Simulation summary

hybrid DFT (HSE06) gives orthorhombic Mg2GeO4 (Cmc21, No. 36) a computed min. direct gap of 5.399 eV. Experiment gives Mg2GeO4 (spinel, Fd-3m) an optical gap of 5.1 eV (film, spectroscopic ellipsometry).
vdW-DF3-opt2 predicts that CaIn4BiSb (Cm) has an enthalpy of formation of -0.22 eV per atom.
DFT (PBEsol) predicts that tetragonal ordered Cs0.5Li0.5I (P4/nmm, No. 129) (+3% [001] uniaxial strain) has a ΔE vs. the undeformed cell of 2.374 meV/atom and an applied uniaxial stress (σ > 0 for tension) of 0.601 GPa.
DFT (PBEsol) gives monoclinic Y6Ge3Se2S (C2/m, No. 12) ((001) biaxial strain, ε∥ = +1.5%, ε⊥ = 0) a computed energy band gap of 0.00 eV.
PET-MAD-S 1.6+D3(BJ) (machine-learned potential) gives orthorhombic InS (Pnnm, No. 58) (biaxially strained by -1.6% in the (001) plane) a volume per atom of 23.3 Å³ per atom. In experiments on unstrained InS (Pnnm), the volume is 23.29 Å³/atom (diffraction).
HISS gives monoclinic ZnAl2SeS3 (Cm, No. 8) a computed energy band gap of 4.03 eV.
GFN1-xTB (tight binding) predicts that Si2GeSn (Cm) has a volume per atom of 24.3 Å³ per atom.
PET-OMAD-S (machine-learned potential) gives Ti2N2O (I4/mmm) (remark: without LO-TO splitting) a highest-frequency Γ mode without LO–TO splitting of 756 1/cm.
DFT (PBEsol) gives monoclinic ordered In2S0.5Se0.5 (C2/m, No. 12) (biaxially strained by +2% in the (001) plane) (remark: without LO-TO splitting) a highest-frequency Γ mode without LO–TO splitting of 182 1/cm.
AM05 gives rhombohedral NaRhF6 (R-3, No. 148) (biaxially strained by -2.4% in the (0001) plane) a magnetic moment of 0.25 Bohr magnetons per atom.
DFT (PBEsol) predicts that cubic AuZn3 (Pm-3m, No. 221) (in the unit cell of AuNi3) has a density of states within about 0.2 eV of the Fermi energy of 0.180 states/eV per atom and an average band velocity magnitude at EF of 14.77 10⁵ m/s.
DFT (r2SCAN) gives tetragonal ZnRuAs (P4/nmm, No. 129) a volume per atom of 15.8 Å³ per atom.